Calculated properties

D024 TiPd3 in No. 194; r2SCAN; V/N 15 Å³ per atom [expt.: TiPd3 (Pm-3m): volume = 13.94 Å³/atom (diffraction)]
Y3AlN in Cmcm, (110) surface, 10.2 Å film; r2SCAN; DOS near EF (about ±0.4 eV) 0.695 states/eV per atom
YSi3 in No. 139, In(Y) (17-fold site), 1 in 8; OFR2; DOS near EF (about ±0.4 eV) 0.352 states/eV per atom
V3C2 in No. 63; LDA (remark: doubtful: it includes the strain energy of another functional's geometry); enthalpy of formation -0.6 eV per atom